Simulation summary

According to PBEsol0, NaMgF3 (space group Pnma) has a calculated E_g^dir of 10.02 eV.

According to PBE, rock-salt MgSe has a volume of 20.9 Å3/atom.

At the PBE+D3(BJ) level, LiMg (space group P-6m2) (on the lattice of LiCd) shows a density of electronic states g(E) within roughly 0.2 eV on either side of the Fermi level of 0.436 states/eV per atom and an average Fermi velocity of 8.739 10⁵ m/s.

At the r2SCAN level, ordered In0.75Ga0.25Te0.875S0.125 (space group Amm2, No. 38) (+2% strain applied along the [100] axis) shows a volume of 31.6 Å3/atom.

At the TASK level, NiO (space group R-3m, No. 166) shows a calculated VBM–CBM gap of 2.27 eV. Experimentally, it has a band gap of 3.5 eV (4 K, optical reflectivity).

At the MACE-MPA-0 (machine-learned potential) level, S2MoO9 (space group P-3m1) shows a G_H of 118.7 GPa, an E_Hill of 281.3 GPa, an elastic stiffness coefficient c11 of 312.9 GPa, an elastic stiffness coefficient c12 of 68.91 GPa, an elastic stiffness coefficient c13 of 80.46 GPa and an elastic stiffness coefficient c33 of 258.8 GPa.

At the PBEsol level, TaAgO3 (space group R-3c, No. 167) shows an E_f of -2.02 eV per atom.

According to PET-OMat-S (machine-learned potential), Ni3Pt3Ge2Si (space group Pm, No. 6) has a G_H of 40.44 GPa, an E_Hill of 112.6 GPa, a Poisson's ratio (Voigt–Reuss–Hill average) of 0.392, a polycrystalline P-wave velocity of 4.269 km/s, a transverse wave speed c_T in a polycrystalline solid of 1.799 km/s and a Debye temperature (elastic) of 252.5 K.

At the PBEsol level, InNiAuMn (space group F-43m, No. 216) ([110], [001] shear strain component = +3.38%) shows a density of electronic states g(E) within roughly 0.2 eV on either side of the Fermi level of 0.568 states/eV per atom, an average Fermi velocity of 5.732 10⁵ m/s, a spin polarization near the Fermi level of -29.67 %, a largest on-site spin moment of 3.683 μ_B, a strain energy E_s of 2.891 meV/atom and a shear component of the stress tensor of 1.752 GPa.

According to PET-OMat-S (machine-learned potential), Zn2GeSiN4 (space group P21) (+1.5% biaxial strain in the (100) plane) has a volume of 11.4 Å3/atom.

At the MACE-MPA-0 (machine-learned potential) level, Al3BSb2As2 (space group Pmm2) shows a Debye temperature (elastic) of 289.6 K.

At the LDA level, AgLi7O4 (space group R-3m) shows a calculated E_g^dir of 2.562 eV.

At the PET-OMat-S (machine-learned potential) level, Sn2InAg (space group P-3m1, No. 164) shows a volume of 27.4 Å3/atom.

At the PBEsol level, GaAl3N4 (space group P3m1) (+0.8% uniaxial strain along [0001]) shows a static relative permittivity of 9.1.

At the PBE level, Ni3CdO4 (space group C2/m, No. 12) ([100], [001] shear strain component = +2.25%) shows a net magnetization of 0.00 μB per atom.

At the MACE-MPA-0 (machine-learned potential) level, B4N3As (space group Pmm2, No. 25) (under biaxial strain of +1% in the (100) plane, other dimensions fixed) shows a strain energy E_s of 3.391 meV/atom and a mean biaxial stress (tension positive) of 6.900 GPa.